Relaxed structures from a DFT study of B on S's site in ZnS (F-43m)

They can include metastable forms and reference structures, such as a clean host or a free molecule. Learned potentials proposed many of the starting structures, and made any amorphous part.

A periodic cell (BS26Zn27, charge -1), relaxed in DD-RSH-CAM:
54
Lattice="-8.0852 0 8.0852 0 8.0852 8.0852 -8.0852 8.0852 0" pbc="T T T"
Zn -10.661 8.128 2.641
Zn -5.622 8.111 2.698
S -9.277 9.52 3.915
S -4.021 4 4.044
S -6.766 6.644 4.113
Zn -8.085 8.115 5.349
Zn -10.778 5.41 5.389
Zn -5.357 5.351 5.405
Zn -0.028 5.351 5.372
Zn -13.47 8.114 5.428
Zn -10.779 10.701 5.39
S -6.848 4.109 6.696
S -4.032 6.713 6.74
S -9.508 6.848 6.729
S -6.721 9.436 6.732
S -9.449 12.086 6.735
S -12.281 9.523 6.863
Zn -10.68 2.671 8.083
Zn -13.445 5.391 8.094
Zn -8.157 5.489 8.055
Zn -15.927 8.113 8.083
Zn -10.896 8.13 8.132
Zn -5.372 8.09 8.075
Zn -8.083 10.768 8.091
Zn -10.796 13.441 8.104
Zn -5.846 2.78 8.293
S -9.347 4.035 9.439
S -6.735 6.759 9.433
B -14.821 9.209 9.437
S -9.455 9.439 9.446
S -4.015 9.44 9.417
S -12.208 12.116 9.429
S -6.735 12.117 9.43
S -9.396 14.806 9.364
S -12.159 6.723 9.497
Zn -15.716 10.864 10.574
Zn -10.763 5.358 10.758
Zn -8.099 8.091 10.788
Zn -10.871 10.755 10.783
Zn -5.388 10.77 10.77
Zn -8.11 13.476 10.767
Zn -13.399 13.574 10.81
S -9.437 6.713 12.123
S -12.156 9.363 12.136
S -6.746 9.436 12.131
S -9.487 12.117 12.095
S -12.044 14.934 12.134
S -14.707 12.193 12.167
Zn -10.776 8.083 13.475
Zn -13.407 10.773 13.488
Zn -8.148 10.77 13.461
S -9.395 9.361 14.816
S -14.789 14.73 14.752
S -12.064 12.115 14.856

A periodic cell (BS26Zn27, net moment 1 μB), relaxed in DD-RSH-CAM:
54
Lattice="-8.0852 0 8.0852 0 8.0852 8.0852 -8.0852 8.0852 0" pbc="T T T"
Zn -8.112 5.466 2.661
Zn -10.697 8.054 2.728
Zn -3.146 5.835 2.86
Zn -7.753 10.487 3.28
S -4.023 4.051 3.96
S -6.781 6.845 3.992
S -9.467 9.327 4.27
Zn -5.406 5.463 5.276
Zn -2.732 2.741 5.436
Zn -0.051 5.431 5.444
Zn -10.732 5.351 5.464
Zn -8.094 7.954 5.58
Zn -5.253 10.79 5.593
S -6.684 4.024 6.537
S -4.044 6.728 6.689
S -12.162 9.42 6.724
S -6.722 9.41 6.824
S -9.463 12.149 6.767
S -9.411 6.587 6.959
Zn -7.922 0.22 8.023
Zn -5.593 2.552 8.029
Zn -10.575 2.515 8.108
Zn -7.906 5.188 8.119
Zn -13.49 5.43 8.097
Zn -2.728 5.42 8.121
Zn -5.351 8.046 8.122
Zn -10.817 8.097 8.103
Zn -8.1 10.795 8.1
S -8.625 3.225 9.345
B -15.342 9.916 9.285
S -9.385 14.906 9.347
S -12.428 7.034 9.44
S -9.454 9.437 9.436
S -12.22 12.066 9.354
S -6.746 12.148 9.433
S -6.703 6.666 9.464
S -3.971 9.392 9.458
Zn -8.078 8.079 10.72
Zn -14.023 8.649 10.655
Zn -5.385 10.768 10.71
Zn -10.854 10.8 10.757
Zn -13.436 13.406 10.819
S -9.448 6.705 12.047
S -6.7 9.394 12.059
S -12.243 9.471 12.087
S -9.465 12.157 12.058
S -12.052 14.753 12.142
S -14.7 12.182 12.376
Zn -8.097 10.776 13.338
Zn -10.86 8.091 13.362
Zn -13.437 16.135 13.417
S -9.427 9.36 14.616
S -14.812 14.858 14.802
S -11.973 12.114 15.044

A periodic cell (BS26Zn27, charge +2, atomic moments summing to 0.6 μB), relaxed in r2SCAN with forces of up to 0.22 eV/Å left:
54
Lattice="-8.0852 0 8.0852 0 8.0852 8.0852 -8.0852 8.0852 0" pbc="T T T"
Zn -5.396 5.386 0.034
Zn -7.91 8.02 0.259
Zn -2.823 5.66 2.967
Zn -5.02 7.915 3.032
Zn -8.266 10.912 3.14
S -3.977 4.028 3.994
S -6.755 6.839 3.966
S -9.51 9.354 4.132
Zn -7.996 2.897 5.146
Zn -10.778 5.43 5.348
Zn -5.279 5.532 5.262
Zn -8.069 8.085 5.466
Zn -10.845 10.769 5.482
Zn -5.341 10.758 5.492
Zn -8.049 13.452 5.524
S -6.653 4.214 6.487
S -3.968 6.769 6.732
S -9.45 6.723 6.753
S -12.226 9.427 6.771
S -6.715 9.419 6.773
S -9.452 12.097 6.775
Zn -5.821 2.546 7.936
Zn -7.949 5.433 7.946
Zn -2.799 10.777 8.046
Zn -5.367 8.07 8.086
Zn -10.753 8.162 8.051
Zn -8.076 10.779 8.104
Zn -10.886 13.368 8.108
B -7.998 2.031 8.267
S -8.879 3.486 9.134
S -12.346 11.967 9.33
S -6.722 6.709 9.413
S -12.073 6.762 9.437
S -9.433 9.444 9.438
S -4.011 9.419 9.421
S -6.729 12.129 9.434
S -9.485 14.79 9.402
Zn -8.028 8.131 10.719
Zn -10.828 10.836 10.681
Zn -5.368 10.783 10.729
Zn -13.472 13.431 10.739
Zn -8.086 13.508 10.718
Zn -10.801 16.125 10.771
S -9.486 12.199 12.013
S -6.704 9.451 12.08
S -12.175 14.799 12.109
S -9.288 6.755 12.173
S -14.757 12.114 12.226
S -11.962 9.481 12.259
Zn -5.403 8.084 13.451
Zn -10.59 8.075 13.592
S -9.207 9.697 14.827
S -12.106 12.191 14.848
S -14.803 14.847 14.897
